Simulation summary

SnSi5Ge6 in Pm was studied in r2SCAN meta-GGA, where its average volume per atom equals 22.4 A^3/atom.
The (110) facet of zinc-blende SiGe (4.0-Å-thick slab passivated with hydrogen) was studied in HSE06 hybrid DFT, where its calculated minimum vertical band gap equals 2.905 eV.
Within PBE+D3(BJ), the (010) facet of SnGe5 (tin germanide) in Imm2, #44 (18.5-Å-thick slab passivated with hydrogen) is found to have a conduction band minimum below the vacuum level of 4.00 eV.
The (001) facet of rock-salt yttrium nitride (12.3 Å slab) was studied in HSE06@PBE, where its conduction band minimum below the vacuum level equals 2.60 eV.
The (100) surface of D022 TiAl3 in I4/mmm (9.6 Å film) was studied in MACE-MPA-0 (machine-learned potential), where its surface energy γ equals 1.76 J m-2.
A neutral Hf interstitial in Hf2SSe2Te in P3m1, #156 (supercell of 24 atoms) was studied in r²SCAN+rVV10+SOC, where its N(E) within ~0.4 eV of EF equals 0.291 states/eV per atom.
Within PET-OMat-S (machine-learned potential), Ca2Y2CAs2 in P-6m2 (remark: without LO-TO splitting) is found to have a top zone-centre optical mode of 382 cm-1.
YTaO4 in I-4m2 was studied in DFT (PBE), where its calculated band gap equals 2.53 eV. Experimentally, YTaO4 (phase not stated) has an optical gap of 5.2 eV (luminescence excitation spectrum).
Within HSE06 hybrid DFT, the (110) facet of rock-salt cesium chloride in Fm-3m, #225 (9.7 Å slab) is found to have a calculated band gap of 5.43 eV. In the lab, bulk CsCl (Pm-3m) shows a band gap of 8.3 eV.
Within DFT (PBEsol), an atomically thin sheet of boron nitride (BN) is found to have an ionisation energy of 6.01 eV.
Within PET-MAD-S 1.6 (machine-learned potential), the (100) facet of Ti5C2N3 in C2/m, #12 (13.1 Å slab) is found to have a surface energy γ of 4.36 J m-2.
Within HSE06 hybrid DFT, InBiSe2Te in R3m, #160 is found to have a calculated minimum vertical band gap of 0.868 eV.